Computed values

rutile-type CoF2 was studied in r2SCAN, where its volume equals 11.6 Å³ per atom. When it is measured, the volume is 11.68 Å³/atom (diffraction).
RbScSe2 [C2/c, No. 15] was studied in r2SCAN+rVV10, where its volume equals 33.1 Å³ per atom.
Within r2SCAN, Pt2CuAl [P4/mmm] is found to have a volume of 13.8 Å³ per atom.
BaMnCuP2 [I-4m2, No. 119] was studied in r2SCAN, where its volume equals 20.3 Å³ per atom.